{"formula": "zinc-blende SiGe", "sg": "F-43m", "xc": "GFN1-xTB (tight binding)", "cell volume per atom [Å³ per atom]": 23.1}
{"formula": "La2AgZnSb4", "sg": "P-4m2", "case": "under biaxial strain of -3% in the (001) plane", "xc": "RPBE", "cell volume per atom [Å³ per atom]": 27.1}
{"formula": "Sn2GePb5", "sg": "P3m1", "case": "+1.5% uniaxial strain along [0001]", "xc": "PET-OMat-S (machine-learned potential)", "cell volume per atom [Å³ per atom]": 39.5}
{"formula": "Nb2S5", "sg": "I4/mmm", "case": "under an applied pressure of 2 GPa", "xc": "DFT (PBE)", "cell volume per atom [Å³ per atom]": 33.0}
{"formula": "rock-salt lanthanum monoantimonide", "case": "under biaxial strain of +0.5% in the (001) plane", "xc": "DFT (PBE)", "cell volume per atom [Å³ per atom]": 35.4, "measured": "unstrained LaSb (Fm-3m): volume = 34.35 Å³/atom (diffraction)"}
{"formula": "YAl2InN4", "sg": "Cmmm", "xc": "PET-MAD-S 1.6 (machine-learned potential)", "cell volume per atom [Å³ per atom]": 11.3}
{"formula": "Al4P2AsSb", "sg": "Pmm2", "case": "under uniaxial strain of +3% in the [001] direction", "xc": "DFT (PBE)", "cell volume per atom [Å³ per atom]": 23.9}
{"formula": "ScPb2NbO6", "sg": "Pmm2", "case": "-1% biaxial strain in the (010) plane", "xc": "DFT (PBEsol)", "cell volume per atom [Å³ per atom]": 13.5}
{"formula": "HfSeS", "sg": "P-3m1", "case": "under biaxial strain of +1.5% in the (0001) plane", "xc": "r2SCAN+rVV10", "cell volume per atom [Å³ per atom]": 24.3}
{"formula": "CsLiAg2Cl6", "sg": "I-4m2", "case": "under an applied pressure of 1.5 GPa", "xc": "DFT (PBEsol)", "cell volume per atom [Å³ per atom]": 24.4}
{"formula": "RuNiAl4", "sg": "R-3m", "case": "under biaxial strain of +1% in the (10-10) plane", "xc": "DFT (PBEsol)", "cell volume per atom [Å³ per atom]": 15.9}
{"formula": "MgSiP2O8", "sg": "Amm2", "xc": "DFT (PBEsol)", "cell volume per atom [Å³ per atom]": 10.3}
{"formula": "NaVO2", "sg": "R-3m", "case": "+3% biaxial strain in the (001) plane", "xc": "DFT (PBEsol)", "remark": "not the ground state", "cell volume per atom [Å³ per atom]": 10.6}
{"formula": "Sr2AlBiO6", "sg": "Fm-3m", "xc": "r2SCAN meta-GGA", "cell volume per atom [Å³ per atom]": 12.6}
{"formula": "alpha-cristobalite silicon dioxide", "xc": "non-SCC DFTB (tight binding)", "cell volume per atom [Å³ per atom]": 13.5, "measured": "volume = 14.40 Å³/atom (338 K, diffraction)"}
{"formula": "NbMoN2Br2", "sg": "P-6m2", "xc": "PET-OMat-S (machine-learned potential)", "cell volume per atom [Å³ per atom]": 16.5}
{"formula": "CsCl-type ZrRh", "xc": "DFT (PBEsol)", "cell volume per atom [Å³ per atom]": 17.2, "measured": "volume = 17.89 Å³/atom (diffraction)"}
{"formula": "GaAlO3", "sg": "R3c", "xc": "DFT (PBEsol)", "cell volume per atom [Å³ per atom]": 9.1}
{"formula": "Hf3TiO8", "sg": "P-4m2", "xc": "PET-OMat-S (machine-learned potential)", "cell volume per atom [Å³ per atom]": 11.0}
{"formula": "gallium monosulfide (GaS)", "sg": "Fm-3m", "xc": "DFT-LDA", "cell volume per atom [Å³ per atom]": 17.3, "measured": "GaS (P63/mmc): volume = 21.57 Å³/atom (diffraction)"}
{"formula": "CaSrTi2O6", "sg": "Amm2", "case": "under biaxial strain of -3% in the (001) plane", "xc": "DFT-LDA", "cell volume per atom [Å³ per atom]": 10.9}
{"formula": "MoSi2-type Au2Al", "xc": "r2SCAN meta-GGA", "cell volume per atom [Å³ per atom]": 16.4}
{"formula": "Ge2BiSbTe5", "sg": "R3m", "case": "under an applied pressure of 3 GPa", "xc": "optB88-vdW", "cell volume per atom [Å³ per atom]": 30.9}
{"formula": "fluorite-type cobalt disilicide", "sg": "Fm-3m", "case": "under an applied pressure of 15 GPa", "xc": "LAK", "cell volume per atom [Å³ per atom]": 11.9, "measured": "CoSi2 (Fm-3m) at ambient pressure: volume = 12.87 Å³/atom (diffraction)"}
{"formula": "Al4InN5", "sg": "R-3m", "xc": "DFT (PBEsol)", "cell volume per atom [Å³ per atom]": 9.1}
{"formula": "Si5CGe4", "sg": "R3m", "case": "under uniaxial strain of -2% in the [0001] direction", "xc": "r2SCAN meta-GGA", "cell volume per atom [Å³ per atom]": 18.8}
{"formula": "Hf3SSe5", "sg": "R3", "case": "under biaxial strain of -0.5% in the (0001) plane", "xc": "rev-vdW-DF2", "cell volume per atom [Å³ per atom]": 24.2}
{"formula": "SnSSe", "sg": "P3m1", "xc": "PBE+D3(BJ)", "cell volume per atom [Å³ per atom]": 24.1}
{"formula": "InGaAlAs3", "sg": "P3m1", "xc": "GFN1-xTB (tight binding)", "cell volume per atom [Å³ per atom]": 23.6}
{"formula": "L12 TiPt3", "sg": "Pm-3m", "xc": "EAM (force field)", "cell volume per atom [Å³ per atom]": 15.5, "measured": "volume = 14.80 Å³/atom (diffraction)"}
{"formula": "GeHf5N8", "sg": "I-4", "case": "-2.25% biaxial strain in the (001) plane", "xc": "PET-OMat-S (machine-learned potential)", "cell volume per atom [Å³ per atom]": 14.7}
{"formula": "CoNiSi4", "sg": "P4/mmm", "case": "under biaxial strain of +1.5% in the (001) plane", "xc": "SevenNet-0 (machine-learned potential)", "cell volume per atom [Å³ per atom]": 13.2}